We ran CHGNet 0.3.0 (machine-learned potential) on chalcopyrite ZnGeP2 (No. 122) and found that its volume is 21 Å³ per atom. Experiment gives ZnGeP2 (I-42d) a volume of 20.05 Å³/atom (diffraction).
When PtIrCo (No. 156) is calculated with SevenNet-l3i5 (machine-learned potential) (remark: not the ground state), the volume is 14 Å³ per atom.
When Hf2AlAsTe2 (P-4m2) is calculated with PET-OMat-S (machine-learned potential), the volume is 23 Å³ per atom.
When Li3PS4 (No. 121) is calculated with PET-OMAD-S (machine-learned potential), the volume is 19 Å³ per atom.
When Ba2SnGeO6 (No. 123) (2/2 superlattice) is calculated with MACE-MPA-0 (machine-learned potential), the volume is 14 Å³ per atom.
We ran DFT (PBE) on TaTiRu2Rh2Co2 (No. 47) (1/1 superlattice) and found that its volume is 14 Å³ per atom.
We ran PET-OMAD-S (machine-learned potential) on TiMoSiGe (P-6m2) (4 + 4 superlattice) and found that its volume is 15 Å³ per atom.
When TiN is calculated with MACE-MPA-0 (machine-learned potential), the volume is 10 Å³ per atom. When it is measured, the volume is 9.49 Å³/atom (diffraction).
We ran PET-OMat-S (machine-learned potential) on ZrSnSe2S2 (No. 65) (1/1 superlattice) and found that its volume is 26 Å³ per atom.
We ran DFT (PBE) on MnCoPtNi (No. 47) and found that its volume is 13 Å³ per atom.
When Bi2AlRuO6 (No. 146) (1/1 superlattice) is calculated with r2SCAN meta-GGA, the volume is 12 Å³ per atom.
When CoPtGeSi (No. 99) is calculated with PET-OMat-S (machine-learned potential), the volume is 14 Å³ per atom.
When Al3Ga3P2As2Sb2 (No. 7) (2/2 superlattice) is calculated with DFT (PBEsol), the volume is 24 Å³ per atom.
We ran MACE-MPA-0+D3(BJ) (machine-learned potential) on Mg3AsP (No. 111) (2/2 superlattice) and found that its volume is 22 Å³ per atom.
When Al2MnNi (No. 123) is calculated with DFT (PBE), the volume is 13 Å³ per atom.
We ran PET-OMAD-S (machine-learned potential) on TaSiC2 (P63mc) and found that its volume is 12 Å³ per atom.
We ran AM05 on NaLiBi2Te4 (I-4m2) (1 + 1 superlattice) and found that its volume is 31 Å³ per atom.
When LiGaSe2 (No. 164) is calculated with DFT (PBEsol), the volume is 19 Å³ per atom. In experiments on LiGaSe2 (Pna21), the volume is 22.98 Å³/atom (diffraction).
When cubic BaSnO3 (No. 221) is calculated with DFT (PBEsol), the volume is 14 Å³ per atom. Experiment gives it a volume of 13.87 Å³/atom (diffraction).
When Th2N2BrCl (P21/m) (2 + 2 superlattice) is calculated with PET-MAD-S 1.6 (machine-learned potential), the volume is 21 Å³ per atom.
When Fe2CoNiB4 (No. 6) (1/1 superlattice) is calculated with DFT (PBE), the volume is 8 Å³ per atom.
When Zr2HfCN2 (No. 139) is calculated with DFT (PBE), the volume is 12 Å³ per atom.
When CoRh (No. 129) (2/2 superlattice) is calculated with DFT (PBE), the volume is 13 Å³ per atom.
We ran DFT-LDA on Ta2N (R-3m) and found that its volume is 13 Å³ per atom.
We ran SevenNet-l3i5+D3(BJ) (machine-learned potential) on Hf2SnSiO8 (No. 2) (1/1 superlattice) and found that its volume is 11 Å³ per atom.
When InAlGaN3 (No. 25) (2/2 superlattice) is calculated with DFT (PBE), the volume is 13 Å³ per atom.
We ran MACE-MPA-0 (machine-learned potential) on HfFeNi (No. 115) (2/2 superlattice) and found that its volume is 14 Å³ per atom.
We ran DFT (PBEsol) on ZrSnGeSiO8 (No. 6) (2/2 superlattice) and found that its volume is 11 Å³ per atom.
We ran MACE-MPA-0 (machine-learned potential) on AlGaPAs (P-4m2) (4 + 4 superlattice) and found that its volume is 22 Å³ per atom.
We ran DFT (PBEsol) on Sr2HfTaO6 (No. 123) (1/1 superlattice) and found that its volume is 13 Å³ per atom.
We ran PET-OMat-S (machine-learned potential) on Fe2Sb2PS (No. 6) and found that its volume is 17 Å³ per atom.
We ran DFT (PBEsol) on CuAu-ordered Ga2PAs (No. 115) and found that its volume is 21 Å³ per atom.